Simulation summary

tetragonal BaSrHfSnO6 (I-4); HSE06@PBE; computed band gap: 5.9 eV
tetragonal Ba2TiZrO6 (P4/mmm); DFT-PBE; computed band gap: 1.9 eV [experiment: Ba2TiZrO6 (alloy, Pm-3m): band gap = 3.3 eV (diffuse reflectance)]
Rh4SnAs (R-3m); DFT-PBEsol; computed band gap: 0.0 eV
rhombohedral GaAlO3 (R3c); GLLB-SC; computed band gap: 6.5 eV [experiment: GaAlO3 (alloy, R-3c): band gap = 6.45 eV (film, XPS energy-loss onset)]
Pb2STe (R-3m); PBE0; computed band gap: 1.5 eV
InAu7O4 (C2/m), +3% biaxial strain in the (100) plane, other dimensions held; PW91; computed band gap: 0.5 eV
orthorhombic ZrIrCo5Ge6 (Cmm2); SCAN; computed band gap: 0.0 eV
tetragonal Sr2ZrSnO6 (I4/m); TPSS; computed band gap: 4.0 eV
MgLa2O4 (I4/mmm); DFT (LDA); computed band gap: 2.3 eV
SnZnPCl, 2D form; HSE03; computed band gap: 0.7 eV
trigonal Al3P2As (P3m1); DFT-PBE; computed band gap: 1.6 eV
monoclinic Zr2TiSnS8 (C2/c); DFT-HSE06; computed band gap: 0.8 eV
cubic GaAl3N4 (P-43m), +2% biaxial strain in the (001) plane; revPBE; computed band gap: 3.2 eV [experiment: Al0.75Ga0.25N (alloy, wurtzite, P63mc): band gap = 5.25 eV (film, 300 K, deep-UV photoluminescence)]
cubic Lu2IrNi (Fm-3m), on the lattice of Dy2IrNi; DFT-PBEsol; computed band gap: 0.0 eV
27R-SiC (R3m), +4.5% uniaxial strain along [0001]; PBE+D3; computed band gap: 1.8 eV [experiment: unstrained SiC (hexagonal, P63mc): band gap = 2.99 eV (indirect)]
orthorhombic ZrSi3O8 (Fmm2); GLLB-SC; computed band gap: 9.0 eV
rhombohedral In2Ga2PAs3 (R3m); optB88-vdW; computed band gap: 0.0 eV
hexagonal InGaS2 (P63mc); PBE+D3(BJ); computed band gap: 1.0 eV
tetragonal BaTiO3; SCAN; computed band gap: 2.2 eV [experiment: band gap = 3.3 eV (perovskite, approximate)]
InSbSe2Te, 2D form, on the lattice of BiSbSe2Te; DFT-HSE06; computed band gap: 1.1 eV
TaNb2C3 (Immm), +1.5% biaxial strain in the (001) plane, other dimensions held; DFT-PBEsol; computed band gap: 0.0 eV
monoclinic Mo4S6SeTe (Pm), at 4 GPa; GFN1-xTB (tight binding); computed band gap: 0.9 eV
rhombohedral Sc2Cl3Br3 (R3); PBE+D3(BJ); computed band gap: 3.0 eV
Ga4PAsSb2 (Pm), +2.4% uniaxial strain along [100]; PBE+D3; computed band gap: 0.0 eV